First-principles data

DFT (r2SCAN) gives SnGeO₃ [P-31m, no. 162] an atomic volume of 20.9 Å^3/atom.

DFT (PBEsol) predicts that Pt3Hg [P4/mmm] has an atomic volume of 16.1 Å^3/atom.

DFT (r2SCAN) predicts that trimolybdenum phosphide (Mo₃P) [I-42m, no. 121] has an atomic volume of 14.4 Å^3/atom. In experiments on it, the volume is 14.46 Å³/atom (173 K, diffraction).

DFT (r2SCAN) gives CaMgAl₄ [F-43m, no. 216] an atomic volume of 19.9 Å^3/atom.

r²SCAN+rVV10 predicts that AsSeI [P212121] has an atomic volume of 29.9 Å^3/atom. In the lab, AsSeI (P21/c) shows a volume of 30.09 Å³/atom (diffraction).

r²SCAN+rVV10 gives Zr3O [P6322] an atomic volume of 17.8 Å^3/atom. In experiments on Zr3O (R-3c), the volume is 17.83 Å³/atom (diffraction).

DFT (r2SCAN) gives NaNi₂Bi₂ [P-3m1, no. 164] (nonmagnetic calculation) an atomic volume of 20.7 Å^3/atom.

r²SCAN+rVV10 gives Y₂B₂Cl [P6₃/mmc, no. 194] an atomic volume of 15.5 Å^3/atom.

DFT (PBEsol) predicts that YZn₂ [Imma, no. 74] has an atomic volume of 19.1 Å^3/atom.

r²SCAN+rVV10 predicts that PtBrF [P3m1, no. 156] has an atomic volume of 20.4 Å^3/atom.

hybrid DFT (HSE06) predicts that La₃SbO₆ [Cmc2₁, no. 36] has an atomic volume of 17.3 Å^3/atom.

hybrid DFT (HSE06) gives CsNbMoO₆ [Imma, no. 74] an atomic volume of 15.4 Å^3/atom.